First-principles data

According to DFT-PBEsol, Hf$_2$MoTiN$_2$ (Amm2, #38) has a cell volume per atom of 13.5 A^3/atom.
At the PET-OMat-S (machine-learned potential) level, MgHg3Te4 (Amm2) shows a cell volume per atom of 36.3 A^3/atom.
According to DFT (LDA), antiperovskite Ti$_3$AlC has a cell volume per atom of 13.9 A^3/atom.
At the DFT-r2SCAN level, Ti2TaMo3 (Pm) shows a cell volume per atom of 16.2 A^3/atom.
At the PET-OMat-S+D3(BJ) (machine-learned potential) level, Mg2NF (I41/amd) (at 10 GPa) shows a cell volume per atom of 10.0 A^3/atom. In experiments on Mg2NF (I41/amd) at ambient pressure, the volume is 11.00 Å³/atom (diffraction).
According to DFT-PBEsol, InPtPd$_2$ (P4/mmm, #123) has a cell volume per atom of 15.7 A^3/atom.
According to r2SCAN-L, TiNb$_2$Si$_2$C$_5$ (P3m1, #156) has a cell volume per atom of 12.4 A^3/atom.
According to DFT-PBEsol, ordered BaHf$_{0.5}$Zr$_{0.5}$SiO$_5$ (P$\bar{1}$, #2) (remark: doubtful) has a cell volume per atom of 14.2 A^3/atom.
At the DFT-PBEsol level, Ag$_2$HgSnS$_2$Te$_2$ (C2, #5) shows a cell volume per atom of 27.9 A^3/atom.
According to DFT-HSE06, HfTiNbIn (P4mm, #99) has a cell volume per atom of 19.7 A^3/atom.
According to DFT-PBEsol, HfCuZn$_2$ (F$\bar{4}$3m, #216) has a cell volume per atom of 14.7 A^3/atom.
According to DFT-HSE06, HfTiO (P3m1, #156) has a cell volume per atom of 13.7 A^3/atom.
At the DFT-r2SCAN level, half-Heusler NbIrGe (+3% uniaxial strain parallel to [111]) shows a cell volume per atom of 18.1 A^3/atom. Experiment gives unstrained NbIrGe (Pnma) a volume of 15.52 Å³/atom (diffraction).
According to PET-MAD-S 1.6 (machine-learned potential), NiSn (P2$_1$3, #198) has a cell volume per atom of 16.0 A^3/atom. When NiSn (P63/mmc) is measured, the volume is 18.18 Å³/atom (diffraction).
According to PET-OMAD-S (machine-learned potential), NbAuAl (I4mm, #107) has a cell volume per atom of 16.3 A^3/atom.
At the DFT-r2SCAN level, PbSe$_2$ (I4/mcm, #140) (-0.75% (001) biaxial strain) shows a cell volume per atom of 27.1 A^3/atom.
According to HSE12, WSe$_3$ (Pm$\bar{3}$m, #221) has a cell volume per atom of 29.0 A^3/atom.
According to DFT-PBEsol, BaPb3S4 (Cmmm) (-1.6% uniaxial strain along [010]) has a cell volume per atom of 26.8 A^3/atom.
According to SevenNet-0 (machine-learned potential), BaIrGe (P4/nmm, #129) (+3% (001) biaxial strain) (remark: doubtful: it relaxed to a cell whose proportions differ from the given one's by over 8%) has a cell volume per atom of 30.0 A^3/atom.
At the r2SCAN+D4 level, InAl3Bi4 (Cm) shows a cell volume per atom of 33.6 A^3/atom.
According to vdW-DF-cx, Ca$_2$NH (P$\bar{3}$m1, #164) has a cell volume per atom of 16.0 A^3/atom. In the lab, Ca2NH (Fd-3m) shows a volume of 16.28 Å³/atom (293 K, diffraction).
According to DFT (LDA), TiTaMo$_2$ (F$\bar{4}$3m, #216) has a cell volume per atom of 15.4 A^3/atom.
At the OFR2 level, Ag$_2$ZrP$_2$ (P$\bar{3}$m1, #164) shows a cell volume per atom of 18.1 A^3/atom.
According to DFT-PBEsol, ordered CsBa$_{0.25}$Sr$_{0.75}$Bi (I$\bar{4}$2m, #121) has a cell volume per atom of 49.5 A^3/atom.
According to optB88-vdW, Hf2InN (R3m) has a cell volume per atom of 16.9 A^3/atom.
According to DFT-r2SCAN, NbCu (P4/mmm, #123) has a cell volume per atom of 14.8 A^3/atom.
At the Tersoff (force field) level, zinc-blende Si$_{0.5}$Ge$_{0.5}$ (F$\bar{4}$3m, #216) (+1.2% (110) biaxial strain) shows a cell volume per atom of 21.6 A^3/atom.
According to AM05, Cs$_2$MgH$_4$ (I4/mmm, #139) (+1.6% uniaxial strain parallel to [100]) has a cell volume per atom of 20.1 A^3/atom. Experimentally, unstrained Cs2MgH4 (Pnma) has a volume of 23.59 Å³/atom (diffraction).
At the rVV10 level, Bi4P2Se3 (P-3m1) shows a cell volume per atom of 28.2 A^3/atom.
At the BEEF-vdW level, MoN (P6$_3$/mmc, #194) (+0.75% uniaxial strain parallel to [0001]) shows a cell volume per atom of 10.2 A^3/atom. When unstrained MoN (P63mc) is measured, the volume is 10.01 Å³/atom (diffraction).
At the SevenNet-l3i5+D3(BJ) (machine-learned potential) level, LaFClI (R3m) shows a cell volume per atom of 27.5 A^3/atom.
At the AM05 level, Ca$_2$LaBiO$_6$ (C2/m, #12) shows a cell volume per atom of 15.1 A^3/atom.